Computed values

We ran SOGGA on Mg4Sc3Ag (space group P4/mmm) (remark: doubtful: it includes the strain energy of another functional's geometry) and found that its energy of formation is -0.07 eV/atom.

We ran GGA-PBEsol on BaAg2GeSeS3 (space group Cm) and found that its energy of formation is -0.77 eV/atom.

We ran LDA on Fe3Al2Ge (space group P63/mmc) (remark: doubtful: it includes the strain energy of another functional's geometry) and found that its energy of formation is -0.19 eV/atom.

We ran r²SCAN on HfZrIr4Zn2 (space group I-4m2) and found that its energy of formation is -0.71 eV/atom.

When CaLaZnIn (space group F-43m) is calculated with r²SCAN, the energy of formation is -0.48 eV/atom.

When La2ScAg (space group P4mm) is calculated with PET-OMAD-S (machine-learned potential), the energy of formation is -0.16 eV/atom.

When Co2Pt7 (space group Fmmm) is calculated with HSE (remark: doubtful: it includes the strain energy of another functional's geometry), the energy of formation is -0.34 eV/atom.

When Sr3Ca5 (space group R-3m) is calculated with GGA-PBEsol, the energy of formation is 0.02 eV/atom.

When ErAu4 (space group I4/m) is calculated with r²SCAN, the energy of formation is -0.69 eV/atom.

We ran HSE06+D3(BJ) on Hf2TiTe6 (space group C2/m) (remark: doubtful: it includes the strain energy of another functional's geometry) and found that its energy of formation is -0.88 eV/atom.

When SrCu2In5 (space group C2/m) is calculated with MACE-MPA-0 (machine-learned potential), the energy of formation is -0.18 eV/atom.

We ran r²SCAN on PdNiCuIn2 (space group P3m1) and found that its energy of formation is -0.18 eV/atom.

When Zr5TiTa2N2 (space group I4/mmm) is calculated with GGA-PBEsol, the energy of formation is -0.72 eV/atom.

When InAlS2Se (space group Cmc21) is calculated with r²SCAN (remark: doubtful: it includes the strain energy of another functional's geometry), the energy of formation is -0.97 eV/atom.

When cubic titanium(IV) sulfide (space group Fd-3m) is calculated with MACE-MPA-0 (machine-learned potential), the energy of formation is -1.26 eV/atom. In experiments on TiS2 (P-3m1), the formation enthalpy is -400.8 kJ/mol (298.15 K).

When BaSrBiAt (space group R3m) is calculated with r²SCAN, the energy of formation is -1.55 eV/atom.

We ran r2SCAN+SOC on hexagonal gallium sesquisulfide (remark: doubtful: it includes the strain energy of another functional's geometry) and found that its energy of formation is -0.84 eV/atom. As measured, Ga2S3 (Cc) has a formation enthalpy of -516 kJ/mol, or -1.07 eV/atom (298 K, thermochemical tables).

When FePt2Ga (space group I4/mmm) is calculated with r²SCAN, the energy of formation is -0.47 eV/atom.

When GaAlBi2 (space group R3m) is calculated with r²SCAN, the energy of formation is -0.01 eV/atom.

We ran PET-MAD-S 1.6 (machine-learned potential) on Hf2Ag5Au3 (space group Amm2) and found that its energy of formation is -0.11 eV/atom.

We ran HSE on ZrHf2Ta2Co (space group I-4m2) (remark: doubtful: it includes the strain energy of another functional's geometry) and found that its energy of formation is 0.00 eV/atom.

When V2IrC (space group R3m) is calculated with SevenNet-0 (machine-learned potential), the energy of formation is -0.53 eV/atom.

We ran GGA-PBEsol on CaMgO4 (space group P2_1/c) and found that its energy of formation is -1.91 eV/atom.

We ran MACE-MPA-0 (machine-learned potential) on Co4Sb4TeS3 (space group P1) and found that its energy of formation is -0.30 eV/atom.